Na$_3$Sn$_2$ClF$_6$ (space group R$\bar{3}$c) was studied in HSEsol, where its cell volume per atom equals 16.7 Å³ per atom.

B1 columbium carbide was studied in PBEsol, where its cell volume per atom equals 11.0 Å³ per atom. In experiments on it, the volume is 11.16 Å³/atom (diffraction).

α-ThSi2-type lanthanum disilicide (space group I4$_1$/amd) was studied in vdW-DF-cx, where its cell volume per atom equals 21.2 Å³ per atom.

Within MACE-MPA-0 (a learned potential that was trained on PBE), at its own relaxed structure and not DFT's, zinc-blende aluminum monophosphide (space group F$\bar{4}$3m) is found to have a cell volume per atom of 20.7 Å³ per atom.

scandium orthoaluminate perovskite was studied in SCAN, where its cell volume per atom equals 9.2 Å³ per atom. Experimentally, ScAlO3 (Pnma) has a volume of 9.30 Å³/atom (293 K, diffraction).

Within rVV10, alpha-yttrium is found to have a cell volume per atom of 32.7 Å³ per atom. Experiment gives Y (P63/mmc) a volume of 33.01 Å³/atom (diffraction).

Within vdW-DF2, orthorhombic aluminium tungstate is found to have a cell volume per atom of 16.3 Å³ per atom.

Within optB88-vdW, D024 TiPd3 (space group P63/mmc) is found to have a cell volume per atom of 15.1 Å³ per atom. Experiment gives TiPd3 (Pm-3m) a volume of 13.94 Å³/atom (diffraction).